Cu4PdNiSn2 (space group Pmm2) by MACE-MPA-0 (machine-learned potential) -> G_VRH 39.34 GPa, Young's modulus (Voigt–Reuss–Hill average) 106.7 GPa, Poisson's ratio νH in the Hill approximation 0.355, polycrystalline longitudinal elastic wave velocity vl 4.312 km s⁻¹, shear sound speed (polycrystalline) 2.042 km s⁻¹, Debye temperature derived from elastic moduli 280.9 K
TiPtS2Se2 (space group P3m1) by PBE+D3(BJ) -> formation enthalpy -0.83 eV per atom
InGa3N4 (space group Cm), -1% biaxial strain in the (100) plane by HSE06@PBE -> theoretical lowest direct band-gap energy E_dir 1.982 eV [experiment: InGa3N4 (alloy, P63mc): band gap = 2.55 eV (film, 105 nm, 295 K, optical transmission)]
Ba4BiSb (space group Cmcm) by PBE -> V/N 45.5 Å³ per atom